First-principles data

With r2SCAN, we obtain for Ca2RuAgO6 (space group R3) an a of 5.606 Å and a c-axis lattice parameter of 13.82 Å. Calculations on Se substituting for B in AlB2-type YB2 (space group P6/mmm) (1 in 36) with r2SCAN yield an a of 3.309 Å, a c-axis lattice parameter of 3.900 Å, a doped-site bond distance d_avg, averaged over the 3 nearest neighbours of 2.198 Å and a change in cell volume per atom of 1.452 %. With r2SCAN, we obtain for a Be substitutional on Al in C11b Cr2Al (11.1% Be) an a of 2.926 Å, a c-axis lattice parameter of 8.537 Å, a doped-site bond distance d_avg, averaged over the 14 nearest neighbours of 2.678 Å and a change in cell volume per atom of -1.357 %. Calculations on a Cu substitutional on Zn in AgZn2InTe4 (space group I-42m, no. 121) (1 in 8) with r2SCAN yield an a of 6.290 Å, a c-axis lattice parameter of 12.53 Å, a doped-site bond distance d_avg, averaged over the 4 nearest neighbours of 2.590 Å and a change in cell volume per atom of -0.965 %. Calculations on a Lu substitutional on Ba in tetragonal BaWO4 (1 in 4) with PBEsol yield an a of 5.463 Å, a c-axis lattice parameter of 11.89 Å, a doped-site bond distance d_avg, averaged over the 8 nearest neighbours of 2.392 Å and a change in cell volume per atom of -10.02 %. Calculations on Pb substituting for In (6-fold site) in Ba2In2O5 (space group Ima2) (1 in 8) with r2SCAN yield an a of 16.68 Å, a b-axis lattice constant of 6.221 Å, a c-axis lattice parameter of 6.035 Å, a doped-site bond distance d_avg, averaged over the 6 nearest neighbours of 2.288 Å and a change in cell volume per atom of 2.115 %. With HSE06, we obtain for Pb2SSe (space group Cmmm) an a of 8.581 Å, a b-axis lattice constant of 12.15 Å and a c-axis lattice parameter of 8.585 Å. With r2SCAN, we obtain for a Ga substitutional on Sn in ordered Sn0.125Ge0.25Si0.625 (space group P-42m, no. 111) (1 in 4) an a of 5.611 Å, a c-axis lattice parameter of 5.594 Å, a doped-site bond distance d_avg, averaged over the 4 nearest neighbours of 2.379 Å and a change in cell volume per atom of -1.530 %. Calculations on Gd2Si2O7 (space group C2/m) with PBEsol yield an a of 6.947 Å, a b-axis lattice constant of 9.084 Å and a c-axis lattice parameter of 4.750 Å. Calculations on PdCo2NiGe2 (space group P3m1) with PBEsol yield an a of 3.993 Å, a c-axis lattice parameter of 5.233 Å, a crystallographic density D_x of 9.843 g cm⁻³, an average nearest-neighbor distance of 2.404 Å and a min. internuclear distance of 2.309 Å. Calculations on ordered Hf0.5Ti4.5Ge3 (space group P312, no. 149) with r2SCAN yield an a of 7.593 Å and a c-axis lattice parameter of 5.265 Å. Calculations on an Au substitutional on Si (site 2 of 2) in α-SrSiO3 (space group C2/c, no. 15) (1 in 6) with HSE06 yield an a of 12.28 Å, a b-axis lattice constant of 7.299 Å, a c-axis lattice parameter of 11.00 Å, a doped-site bond distance d_avg, averaged over the 4 nearest neighbours of 1.972 Å and a change in cell volume per atom of 2.212 %. Calculations on a Mg substitutional on Nb in D022 NbAl3 (1 in 9) with r2SCAN yield an a of 3.854 Å, a c-axis lattice parameter of 8.574 Å, a doped-site bond distance d_avg, averaged over the 12 nearest neighbours of 2.859 Å and a change in cell volume per atom of 0.989 %. Calculations on a Ta substitutional on Cu (site 2 of 2) in kesterite-type Cu2ZnGeTe4 (1 in 8) with r2SCAN yield an a of 6.088 Å, a c-axis lattice parameter of 12.14 Å, a doped-site bond distance d_avg, averaged over the 4 nearest neighbours of 2.638 Å and a change in cell volume per atom of 3.428 %. Calculations on a K substitutional on Sr in Sr2Pt4GaAl3 (space group C222, no. 21) (1 in 6) with PBEsol yield an a of 5.933 Å, a b-axis lattice constant of 6.506 Å, a c-axis lattice parameter of 10.04 Å, a doped-site bond distance d_avg, averaged over the 18 nearest neighbours of 3.396 Å and a change in cell volume per atom of -0.199 %. Calculations on Ca2Ir5B4 (space group Fmmm) with r2SCAN yield an a of 5.497 Å, a b-axis lattice constant of 9.820 Å and a c-axis lattice parameter of 11.27 Å. With r2SCAN, we obtain for ordered Ta2.5Nb0.5Rh (space group P-4m2, no. 115) an a of 5.148 Å and a c-axis lattice parameter of 5.122 Å. With r2SCAN, we obtain for a Bi substitutional on Te (next to 4 Zn) in Mg2Zn4Se3Te3 (space group Cm, no. 8) (1 in 9) an a of 15.88 Å, a b-axis lattice constant of 4.164 Å, a c-axis lattice parameter of 10.20 Å, a doped-site bond distance d_avg, averaged over the 4 nearest neighbours of 2.696 Å and a change in cell volume per atom of 0.316 %. With r2SCAN, we obtain for a vanadium substitutional on Sn in stannite Cu2HgSnSe4 (1 in 5) an a of 5.838 Å, a c-axis lattice parameter of 11.43 Å, a doped-site bond distance d_avg, averaged over the 4 nearest neighbours of 2.403 Å and a change in cell volume per atom of -1.400 %. As measured, ScAu2Al (Fm-3m) has a = 6.526 Å (polycrystal, powder X-ray diffraction). Calculations on full-Heusler ScAu2Al with r2SCAN yield an a of 6.549 Å. Calculations on Pb substituting for Ge (site 3 of 3) in Sr4SiGe3 (space group Pmm2) (1 in 12) with r2SCAN yield an a of 4.191 Å, a b-axis lattice constant of 4.853 Å, a c-axis lattice parameter of 11.41 Å, a doped-site bond distance d_avg, averaged over the 2 nearest neighbours of 2.831 Å and a change in cell volume per atom of 1.741 %. With r2SCAN, we obtain for a Cr substitutional on Ti in rock-salt TiN (1 in 16) an a of 4.228 Å, a doped-site bond distance d_avg, averaged over the 6 nearest neighbours of 2.091 Å and a change in cell volume per atom of -0.316 %. With r2SCAN, we obtain for a Zn substitutional on Li in KLi2AcBi2 (space group P-3m1, no. 164) (1 in 8) an a of 4.878 Å, a c-axis lattice parameter of 9.317 Å, a doped-site bond distance d_avg, averaged over the 3 nearest neighbours of 2.829 Å and a change in cell volume per atom of -0.199 %. Calculations on MgBeSi2P4 (space group I-4, no. 82) with r2SCAN yield an a of 5.365 Å and a c-axis lattice parameter of 10.41 Å. With r2SCAN, we obtain for a Ge substitutional on As in Fr3Cu3As2 (space group R-3m, no. 166) (1 in 8) an a of 6.505 Å, a c-axis lattice parameter of 21.16 Å, a doped-site bond distance d_avg, averaged over the 3 nearest neighbours of 2.336 Å and a change in cell volume per atom of 0.511 %. Calculations on AlGa3Te2Se2 (space group P1, no. 1) with HSE06+D3 yield an a of 3.924 Å, a b-axis lattice constant of 6.795 Å, a c-axis lattice parameter of 8.733 Å, a crystallographic density D_x of 4.795 g cm⁻³, an average nearest-neighbor distance of 2.514 Å and an avg. distance from Al to its 4 NNs of 2.579 Å. Calculations on TiNb2WAl12 (space group Cmm2) with r2SCAN yield an a of 5.397 Å, a b-axis lattice constant of 8.482 Å and a c-axis lattice parameter of 10.79 Å. Experiment gives MnNi3 (Pm-3m) a = 3.59 Å (295 K). With PBEsol, we obtain for L12 MnNi3 (space group Pm-3m, no. 221) an a of 3.504 Å. With r2SCAN, we obtain for TlMnAsI6 (space group P312) an a of 7.446 Å and a c-axis lattice parameter of 7.633 Å. With r2SCAN, we obtain for VMnIr2 (space group P4/mmm, no. 123) (remark: doubtful) an a of 3.867 Å and a c-axis lattice parameter of 3.633 Å. Calculations on SrCa2Au (space group P4mm) with r2SCAN yield an a of 3.799 Å, a c-axis lattice parameter of 9.708 Å, a crystallographic density D_x of 4.323 g cm⁻³, an average nearest-neighbor distance of 3.337 Å and a min. internuclear distance of 3.126 Å. Experiment gives Mn2Ga5 (P4/mbm) a = 8.859, c = 2.709 Å (293 K, diffraction). With PBEsol, we obtain for Mn2Ga5 (space group P4/mbm) an a of 8.695 Å, a c-axis lattice parameter of 2.656 Å, a crystallographic density D_x of 7.582 g cm⁻³, an average nearest-neighbor distance of 2.591 Å and a min. internuclear distance of 2.560 Å.